- Nb3Si2 (P4/mbm), +1.6% isotropic strain within the (100) plane: WC density of states within about 0.2 eV of the Fermi level 0.687 states/eV per atom
- ScB3N4 (Amm2), Ima2 ordering: OFR2 volume 8.1 Å³ per atom
- Ba4Ta2O9 (P6_3/m), +2.4% uniaxial deformation along [1-100]: r2SCAN lowest optical phonon at the zone centre (negative if imaginary) 36.48 cm⁻¹, mean electronic relative permittivity 3.633, long-wavelength refractive index (mean over directions) 1.906
- V2TiReS8 (Pmm2): LDA (remark: doubtful: it includes the strain energy of another functional's geometry) energy of formation -1.17 eV per atom
- Ba2Zn2AsSbF2 (P4mm): HSE06 calculated smallest direct gap 0.520 eV
- xenon (P6_3/mmc): PET-OMat-S+D3(BJ) (machine-learned potential) volume 63.1 Å³ per atom
- D019 trititanium aluminide, -2.4% isotropic strain within the (10-10) plane: HSE06 volume 16.0 Å³ per atom [lab value: unstrained Ti3Al (P63/mmc): volume 16.72 Å³/atom (300 K, diffraction)]
- HgZn5S5Se (P3m1), -0.8% uniaxial deformation along [0001]: Stillinger-Weber (force field) volume 21.1 Å³ per atom
- Ti2Ta2Ru2Co3Ni3 (P1): MACE-MPA-0 (machine-learned potential) (remark: doubtful: the cells may differ in a second way, such as a distortion that only some of them made, so their differences needn't come from the stated change) energy relative to the R3m order 5.711 meV/atom
- PtSeS (P2/m), P2/m-ordered, unlike-pair fraction 58%: TM calculated band gap 0.56 eV
- Ti2Ni2Zn3 (C2/m): PBEsol energy of formation -0.31 eV per atom
- TaAu5 (P4/mmm): LDA energy of formation -0.06 eV per atom
- cubic perovskite BaMoO3 (Pm-3m): PBEsol+U density of states within about 0.2 eV of the Fermi level 0.366 states/eV per atom, shear modulus (Hill average) 96.13 GPa, Young's modulus (Hill average) 248.2 GPa, elastic constant C11 341.9 GPa, elastic constant C12 126.3 GPa, elastic constant C44 89.05 GPa [lab value: shear modulus 94 GPa (cubic perovskite)]
- C9H7As3 (P-1), 1 GPa: r²SCAN+D3(BJ) lattice constant a 3.938 Å, lattice constant b 9.419 Å, lattice constant c 13.18 Å, density 2.391 g/cm³, mean distance to the nearest neighbour 1.254 Å, shortest distance from H to its first shell of neighbours 1.080 Å
- Ga4PAsSb2 (Cm), shear strain of +4.5% between the [001] and [010] directions: r2SCAN mean distance to the nearest neighbour 2.455 Å, shortest distance from P to its first shell of neighbours 2.359 Å, longest distance from P to its first shell of neighbours 2.503 Å
- Ca2MgRhO6 (R-3): PBEsol (remark: not the ground state; doubtful) volume 11.3 Å³ per atom